{"compound": "dicesium trisulfide", "space_group": "Cmc2₁", "method": "DFT-HSE06", "calculated smallest valence-to-conduction band separation at the same k-point [eV]": 2.50, "bandgap calculated with spin–orbit coupling (SOC) [eV]": 2.45, "density ρ [g cm⁻³]": 3.32, "formation energy ΔEcp relative to the most competing phases [meV atom⁻¹]": -21, "observed": "density 3.47 g/cm³"}
{"compound": "Ca2AgAl", "space_group": "Cmcm", "method": "DFT-r2SCAN", "average volume per atom [Å³ per atom]": 25.5}
{"compound": "MgIn₂Se₂S₂", "space_group": "R3̄m", "method": "HSE06+D3", "net magnetic moment μ [Bohr magnetons per atom]": 0.00}
{"compound": "CoPdSb₂", "space_group": "P3̄m1", "method": "DFT-r2SCAN", "K0 [GPa]": 117}
{"compound": "La₃YTi₄O₁₄", "space_group": "R3̄m", "method": "G₀W₀@r2SCAN", "smallest direct energy gap from single-shot GW with r²SCAN orbitals and eigenvalues [eV]": 4.74, "minimum direct gap minus fundamental gap from G0W0 on top of r2SCAN [eV]": 0.00}
{"compound": "CdV₂O₄", "space_group": "I4₁/a", "method": "r2SCAN+U", "largest site-resolved magnetic moment [μB]": 1.54, "net magnetization [T]": 0.00, "E(lowest non-FM order) − E(FM) [meV per magnetic atom]": -1, "observed": "CdV2O4 (I41/amd): ordered moment 1.19 μB (powder, for V)"}
{"compound": "CaPbTe₂", "space_group": "P4/mmm", "method": "r2SCAN+rVV10", "K0 [GPa]": 44}
{"compound": "LaPd₂Sb₂", "space_group": "P4/nmm", "system": "(100) facet", "method": "DFT-r2SCAN", "surface energy [J m⁻²]": 0.79}
{"compound": "ordered Mg₀.₅Zn₀.₅O", "space_group": "P3m1", "system": "Li-for-Mg substitution (LiMg)", "method": "r2SCAN, against HSE06's band edges", "deepest defect energy level (above the VBM or below the CBM, whichever is closer) [eV]": 0.93, "EA − EV of the dopant [eV]": 0.93}
{"compound": "Ca₂ScTaO₆", "space_group": "P2₁/c", "method": "DFT-HSE06", "Heyd–Scuseria–Ernzerhof (HSE06) bulk modulus B [GPa]": 168, "G_HSE06 [GPa]": 99, "E (HSE06) [GPa]": 249}
{"compound": "mercuric tellurite", "space_group": "P1̄", "method": "DFT-r2SCAN", "K0 [GPa]": 32}
{"compound": "Sr8Cu15AuO16", "space_group": "C2/m", "system": "no spin", "method": "DFT-HSE06", "calculated energy band gap [eV]": 3.14}
{"compound": "Ag₂HgGeTe₃S", "space_group": "Cm", "system": "(001) facet", "method": "DFT-r2SCAN", "surface energy [J m⁻²]": 0.23}
{"compound": "Ca₂PN₃", "space_group": "Cmce", "method": "a calculation of effective masses (r2SCAN on HSE06's structure, without spin-orbit coupling)", "splitting between the top two valence bands at the VBM [eV]": 0.06}
{"compound": "Ti₂WSi₂", "space_group": "P4/mbm", "method": "RPBE", "RPBE ΔE_ads(*H) [eV]": -1.07, "RPBE-calculated adsorption energy E_ads for OH [eV]": -1.539, "RPBE adsorption energy of H relative to that of OH [eV]": 0.47}
{"compound": "Li₃YCu₈", "space_group": "P3m1", "method": "DFT-r2SCAN", "formation energy per atom [eV atom⁻¹]": -0.10}
{"compound": "La11LuGa20O48", "space_group": "F222", "method": "DFT-HSE06", "net magnetic moment μ [Bohr magnetons per atom]": 0.00}
{"compound": "ordered CdSn₀.₅Si₀.₅N₂", "space_group": "Pmn2₁", "system": "(120) facet", "method": "DFT-r2SCAN", "surface energy [J m⁻²]": 1.40}
{"compound": "La₂₇Ir₁₇Au", "space_group": "P1", "system": "(1̄11) facet", "method": "DFT-r2SCAN", "surface energy [J m⁻²]": 0.77}
{"compound": "NaInTe₂", "space_group": "Ibam", "method": "r2SCANh", "calculated energy band gap [eV]": 1.67}
{"compound": "K3GeO3(NH2)", "space_group": "P-1", "method": "DFT-r2SCAN", "remark": "no self-trapped carrier was found", "electron self-trapping energy [eV]": 0.00}
{"compound": "Rb₄HgSe₃", "space_group": "Cc", "method": "r2SCAN+rVV10", "formation energy per atom [eV atom⁻¹]": -1.08}
{"compound": "chalcopyrite CuGaS2", "space_group": "I-42d", "method": "the study of doping limits (r2SCAN, against HSE06's band edges)", "n-type pinning energy below the CBM [eV]": 0.71, "p-type doping limit above the VBM [eV]": -0.33, "larger of the doping-limit offsets EC − E_lim(n) and E_lim(p) − EV [eV]": 0.71}
{"compound": "laihunite (Fe₃Si₂O₈)", "method": "r2SCAN+U", "net magnetic moment μ [Bohr magnetons per atom]": 0.00}
{"compound": "hexagonal FeInO₃", "system": "(112̄0) facet", "method": "r2SCAN+U", "surface energy [J m⁻²]": 1.39}
{"compound": "Pb₁₆PtZr₁₂Ti₃O₄₈", "space_group": "P1", "system": "(101) facet", "method": "DFT-r2SCAN", "surface energy [J m⁻²]": 0.85}
{"compound": "NiTi₆N₄", "space_group": "I4/mmm", "method": "DFT-r2SCAN", "K0 [GPa]": 232}
{"compound": "In2SnBr6", "space_group": "P21/c", "method": "r2SCAN+rVV10", "average volume per atom [Å³ per atom]": 35.7}
{"compound": "Fe₃Rh₄Si", "space_group": "R3̄m", "system": "(011̄5) facet", "method": "DFT-r2SCAN", "surface energy [J m⁻²]": 2.13}
{"compound": "Ti₄Zn₂N", "space_group": "Fd3̄m", "method": "DFT-r2SCAN", "average volume per atom [Å³ per atom]": 13.8}
{"compound": "β-gallium monosulfide", "method": "DFT-r2SCAN", "K0 [GPa]": 24, "observed": "bulk modulus 37 GPa"}
{"compound": "GdAl₂Si₂", "space_group": "P3̄m1", "system": "(101̄3) facet", "method": "DFT-r2SCAN", "vacuum work function [eV]": 4.17}